Calculations on RbLaNb2O7 (Imma) with DFT-r2SCAN (remark: has imaginary modes) yield a most negative vibrational frequency of the lattice of -74 cm-1 and a maximum phonon wavenumber of 940 cm-1.

With r2SCAN + spin-orbit coupling, we obtain for free holes in Ba3Ga2N4 (Pnna) a peak τ-scaled power factor σS²/τ at 300 K of 8.8 ×10¹⁰ W/(m K² s), a peak τ-scaled power factor σS²/τ at 600 K of 12 ×10¹⁰ W/(m K² s) and a peak τ-scaled power factor σS²/τ at 900 K of 13 ×10¹⁰ W/(m K² s).

With DFT-r2SCAN, we obtain for In7GeIrO8 (F-43m) (at T = 300 K) a phonon frequency at 50% of cumulative κ_lat (grain size 100 nm) of 52 cm-1 and a phonon frequency at 90% of cumulative κ_lat (grain size 100 nm) of 131 cm-1.

Calculations on HgCd2Te3 (Cmc2_1) with HSE06 + spin-orbit coupling yield an a-axis Seebeck coefficient αa (undoped, T = 600 K) of -482 μV/K, an a-axis Seebeck coefficient αa (undoped, T = 900 K) of -319 μV/K, a thermopower S (undoped, b direction, 600 K) of -483 μV/K, a thermopower S (undoped, b direction, 900 K) of -320 μV/K, an intrinsic Seebeck coefficient along the c axis at 600 K of -543 μV/K and an intrinsic Seebeck coefficient along the c axis at 900 K of -355 μV/K.

With r2SCAN + spin-orbit coupling, we obtain for free holes in Ga3AsTe2Se (Cm) (remark: The undoped crystal's own electrons and holes change the coefficient by 10 μV/K or more up to 10¹⁸ per cm³ at 900 K, and the second set's often at heavier doping and lower temperature too. Those values hang on the gap, and on giving electrons and holes the same relaxation time. r2SCAN usually makes a gap too narrow. HSE06 gives these bands a gap of 1.31 eV) a S (300 K, doping 1e+18 cm⁻³) of 436 μV/K, a S (300 K, doping 1e+19 cm⁻³) of 248 μV/K, a S (300 K, doping 1e+20 cm⁻³) of 105 μV/K and a S (300 K, doping 1e+21 cm⁻³) of 36 μV/K.

Calculations on ordered GaAs0.25P0.75 (P-43m) (at T = 600 K) with DFT-r2SCAN yield a 100 × F_cubic/F_harmonic at classical thermal displacements of 22, a Γ_4ph as a percentage of Γ_total for heat-carrying phonons of 17 and a tunnelling contribution as a percentage of thermal conductivity of 1.

With HSE06 + spin-orbit coupling, we obtain for electron transport in Ta9VO25 (I-4) a S (300 K, doping 1e+18 cm⁻³) of -602 μV/K, a S (300 K, doping 1e+19 cm⁻³) of -404 μV/K, a S (300 K, doping 1e+20 cm⁻³) of -203 μV/K and a S (300 K, doping 1e+21 cm⁻³) of -33 μV/K.

With r2SCAN and HSE06, we obtain for MnAl2SeS3 (P1) a highest longitudinal-optic (LO) polar mode frequency of 493 cm-1.

With r2SCAN+rVV10 and HSE06, we obtain for K2PuCl6 (P-1) an ε∞ of 2.80, an ε0 − ε∞ of 3.41, a refractive index of 1.67, an optical anisotropy Δn of 0.031, a below-gap reflectance of 0.063 and an electronic polarisability of 23.5 Å³ per formula unit.

Calculations on CuCoPdO4 (Imma) with r2SCAN+U yield a maximum phonon wavenumber of 640 cm-1, a highest longitudinal-optic mode frequency at the Brillouin zone centre of 629 cm-1, an average phonon frequency of 388 cm-1, a Debye temp. (from avg. phonon frequency) of 745 K, a largest phonon band gap of 12 cm-1 and a zero-point energy of 72.2 meV/atom.

Calculations on orthorhombic KCdF3 with DFT-r2SCAN yield an average self-force constant of K of 39 N/m, an average self-force constant of Cd of 185 N/m and an average self-force constant of F of 75 N/m.

Calculations on LaRh2B2C (I4/mmm) with DFT-r2SCAN yield a Tc (μ* = 0.10) of 0.00 K and a Tc (μ* = 0.16) of 0.00 K.

With r2SCAN+rVV10 and r2SCAN, we obtain for SrAu2GeSe2S2 (C2) a strongest IR peak position of 361 cm-1, an IR intensity of the most intense mode of 301 km/mol, a total intensity of the IR-active modes of 1261 km/mol and a highest longitudinal-optic (LO) polar mode frequency of 376 cm-1.

Calculations on free holes in C16H14K2N6O5 (C2) with r2SCAN + spin-orbit coupling (remark: The holes are so heavy that they may hop rather than move in bands, which the calculation assumes) yield a S (300 K, doping 1e+18 cm⁻³) of 732 μV/K, a S (300 K, doping 1e+19 cm⁻³) of 533 μV/K, a S (300 K, doping 1e+20 cm⁻³) of 335 μV/K and a S (300 K, doping 1e+21 cm⁻³) of 137 μV/K.

Calculations on Nd3IrO7 (Pm) with DFT-r2SCAN (remark: has imaginary modes; without LO-TO splitting) yield an ω_max(Γ) of 693 cm-1.

With r2SCAN+rVV10, we obtain for CrSbS4 (C2/m) (at T = 300 K) a phonon thermal conductivity in the a direction inside one 100 nm grain of 1.3 W/m·K, a lattice thermal conductivity κL of an individual 100 nm crystallite along the b axis of 17 W/m·K and a phonon thermal conductivity in the c direction inside one 100 nm grain of 11 W/m·K.

With r2SCAN+rVV10 and r2SCAN, we obtain for ordered YAgTe1.5Se0.5 (Cm) (remark: signs depend on the cell's orientation) a piezoelectric matrix element e31 (stress-charge form) of 0.43 C m⁻², a piezoelectric matrix element e32 (stress-charge form) of -0.53 C m⁻², a piezoelectric matrix element e33 (stress-charge form) of -0.04 C m⁻² and a piezoelectric matrix element e35 (stress-charge form) of -0.04 C m⁻².

With r2SCAN+rVV10, we obtain for Mn2CrSe6 (C2/m) (at T = 300 K) a median group velocity of heat-carrying phonons along the direction of highest thermal conductivity of 1.9 km/s and a median phonon lifetime (heat-carrying modes, κ_max direction) of 20 ps.

With DFT-HSE06, we obtain for Sr2MoO4 (Pbca) an ε∞ of 4.72, a refractive index of 2.17, an optical anisotropy Δn of 0.169, a below-gap reflectance of 0.137 and an electronic polarisability of 13.4 Å³ per formula unit.

With DFT-r2SCAN, we obtain for LiCdBO3 (P-1) an ε∞ of 3.12, an ε0 − ε∞ of 4.38, a refractive index of 1.77, an optical anisotropy Δn of 0.096, a below-gap reflectance of 0.077 and an electronic polarisability of 6.49 Å³ per formula unit.

With DFT-r2SCAN, we obtain for Sr2SnO2Se2 (C2/m) (at T = 600 K) a phononic part of the thermal conductivity of 1.7 W/m·K, a lattice thermal conductivity κ_pure of isotopically pure material of 1.7 W/m·K, a lattice thermal conductivity at a grain size of 100 nm of 1.4 W/m·K, a thermal diffusivity due to phonons of 0.93 mm²/s, a constant-volume volumetric heat capacity ρc_v of 1.87 MJ/(m³ K) and an anharmonic phonon linewidth as a percentage of phonon frequency (weighted by heat capacity) of 4.8.

Calculations on Bi2NiMnO6 (P2_1/c) with r2SCAN+U yield a net spin moment of 0.50 μB per atom. In the lab, Bi2NiMnO6 (monoclinic rock-salt ordered double perovskite, C2) shows a saturation moment per atom of 0.41 μB (ceramic, 5 K, SQUID magnetometry).

With DFT-r2SCAN, we obtain for IrAsS (Pca2_1) a highest longitudinal piezoelectric constant e of 0.13 C m⁻², a longitudinal piezoelectric d constant maximised over direction of 0.4 pC/N, a highest shear-mode piezoelectric charge coefficient of 0.8 pC/N, a hydrostatic charge coefficient dh (absolute value) of 0.5 pC/N, a largest longitudinal piezoelectric voltage constant of 2.5 mV m/N and a largest electromechanical coupling k_t² of 0.0 %.

Calculations on electrons in La2N2Se (C2/c) with HSE06 + spin-orbit coupling yield a (S²σ/τ)_max at T = 300 K subject to abs(S) ≥ 100 μV/K of 18 ×10¹⁰ W/(m K² s).